First-principles data

With WC, we obtain for stannite Cu2CdSiTe4 (space group I-42m) (+1% biaxial strain in the (110) plane) a calculated E_g of 0.24 eV. Calculations on FeCo2Ge (space group P4/mmm) with DFT-r2SCAN (remark: doubtful: the cell and its end members may not have kept one structure) yield an energy of mixing ΔE_mix (reference states: Fe3Ge and Co3Ge, both in space group Pm-3m) of -192.4 meV per atom. With DFT-PBEsol, we obtain for hexagonal lanthana (space group P-3m1) a volume of 15.9 Å³ per atom. Measurements on La2O3 (Ia-3) find a volume of 18.62 Å³/atom (diffraction). Calculations on NbW4Mo (space group C2/m) (+1.5% uniaxial strain along [010]) with DFT-PBEsol yield a lowest optical-branch frequency at the BZ center (negative for an imaginary mode) of 152.5 1/cm. Calculations on LiLa2AuO2Se2 (space group P-4m2) with r2SCAN+D3(BJ)-ATM yield an average electron effective mass of 0.30 mₑ. With DFT-HSE06, we obtain for Mg2Y (space group P6/mmm) an enthalpy of formation of -0.10 eV per atom. When Mg2Y (P63/mmc) is measured, the formation enthalpy is -42.61 kJ/mol (calorimetry). Calculations on Mg3CdTe4 (space group P-43m) with PET-OMat-S+D3(BJ) (machine-learned potential) yield a lowest optical-branch frequency at the BZ center (negative for an imaginary mode) of 33.42 1/cm. With DFT-PBEsol, we obtain for Ba2ScHfO6 (space group Fm-3m) a calculated E_g of 0.00 eV. With DFT-PBEsol, we obtain for Zr3IrRh2Zn3 (space group P-62m) a shear modulus (VRH average) of 40.78 GPa, a polycrystalline Young's modulus (Hill) of 112.5 GPa, an elastic modulus C11 of 236.5 GPa, an elastic modulus C12 of 147.3 GPa, an elastic modulus C13 of 145.9 GPa and an elastic modulus C33 of 145.8 GPa. With WC, we obtain for MgCd2STe2 (space group P3m1) a calculated E_g of 0.71 eV. With DFT-r2SCAN, we obtain for ScZr2MgN (space group P4/mmm) (remark: without LO-TO splitting) a top zone-centre optical mode of 515 1/cm. Calculations on NbB2 (niobium diboride) (space group R-3m) with DFT-PBEsol (remark: without LO-TO splitting) yield a top zone-centre optical mode of 668 1/cm.